Computed values

* monoclinic Sr2Ca2Dy2NiAl2O11 (C2/m): r²SCAN (remark: 4f moments left out) net magnetization 0.00 μ_B/atom
* indium orthovanadate-V: r2SCAN with independent particles and G0W0's gap Abbe number Vd 12.9, polarization-dependent absorption edge shift 0.29 eV, high-frequency dielectric constant ε∞ in the independent-particle approximation 5.74, maximum theoretical power conversion efficiency (PCE) of a solar absorber layer 500 nm thick 3.1 %, linear absorption coefficient at a wavelength of 589 nm 0.00 per μm
* monoclinic GaRh3O6 (Pc), temperature: 300: r²SCAN lattice thermal conductivity along the most conductive direction at 300 K (BTE, r2SCAN) 29.40 W/(m K), isotropic average of the lattice thermal conductivity tensor at 300 K without isotopic disorder (phonon Boltzmann equation, r2SCAN meta-GGA) 27.23 W/(m K), four-phonon (4ph) share of scattering among the phonons responsible for heat transport at 300 K from the Peierls–Boltzmann equation in r2SCAN 3.0 %, phonon mean free path at which the normalized cumulative κL reaches 0.5 (BTE with r2SCAN, T = 300 K) 161.3 nm, lattice thermal conductivity along the a axis at 300 K from the Boltzmann transport equation with r2SCAN 24.77 W/(m K), phonon thermal conductivity along b at 300 K from r²SCAN Boltzmann transport calculations 29.40 W/(m K)
* BaNb2O6 (Cm): r²SCAN atomic volume 14.5 A^3/atom [measured: BaNb2O6 (P21/c): volume 13.86 Å³/atom (diffraction)]
* FeCo5Ga4 (P4/mmm), (001) surface: r²SCAN surface energy per unit area 2.28 J m⁻²
* trigonal SrCa2O3 (P-3m1): Boltzmann equation in r2SCAN wave-like tunneling fraction of the lattice thermal conductivity at 300 K from the Boltzmann transport equation with r2SCAN 2.78 %, κph anisotropy ratio (max/min, 300 K, r2SCAN-BTE) 1.15, 300 K lattice thermal conductivity (LTC) in the lowest-κ direction from r2SCAN Boltzmann transport calculations 8.27 W/(m K), mean relative phonon linewidth at 300 K (BTE, r2SCAN) 2.12 %, average κL at 300 K (BTE, r2SCAN) 9.10 W/(m K), average lattice thermal conductivity at 300 K for a grain size of 20 nm (r2SCAN) 4.1 W/(m K)
* monoclinic lanthanum gallium garnet (Pm): HSE06 atomic volume 11.8 A^3/atom
* ZnBeGe2N4 (I-4): r²SCAN ΔHf -0.51 eV per atom
* Na2Si2O5 (P21/c): r²SCAN bulk modulus 40 GPa
* orthorhombic Sr2CeS4 (Pbam): r2SCAN+rVV10 elastic shear modulus 26 GPa, Young's modulus of elasticity 68 GPa
* orthorhombic Re8OsIr (Amm2): r²SCAN elastic shear modulus 207 GPa, Young's modulus of elasticity 529 GPa
* Be4SnAs11 (C2/m): r²SCAN mass density 4.77 g/cm^3, energy relative to competing phases 38 meV/atom, cohesive energy of the solid 3.29 eV per atom